Computed values

## rhombohedral GeSb2Te4 (R3m, no. 160)
rVV10 results
volume: 32.8 Å³ per atom

## tetragonal ordered Sc0.5In0.5N (P4/mmm, no. 123)
PW91 results
volume: 12.2 Å³ per atom

## monoclinic aluminum niobium nitride (Al3Nb3N8) (Pm, no. 6)
PBE results
volume: 13.7 Å³ per atom

## monoclinic ordered Al0.5Ga0.5P0.75As0.25 (Cm, no. 8)
LDA results
volume: 20.6 Å³ per atom

## TaTe4 (P4/mcc)
PET-OMAD-S (machine-learned potential) results
volume: 28.8 Å³ per atom
measured: TaTe4 (P4cc): volume = 28.89 Å³/atom (diffraction)

## Sb5As3 (R3m)
SevenNet-l3i5 (machine-learned potential) results
volume: 28.7 Å³ per atom

## rhombohedral Au-Cu compound Au6Cu (R-3m, no. 166)
EAM (force field) results
volume: 16.0 Å³ per atom

## tetragonal strontium tin phosphide (SrSnP) (P4/nmm, no. 129)
PET-MAD-S 1.6 (machine-learned potential) results
volume: 28.6 Å³ per atom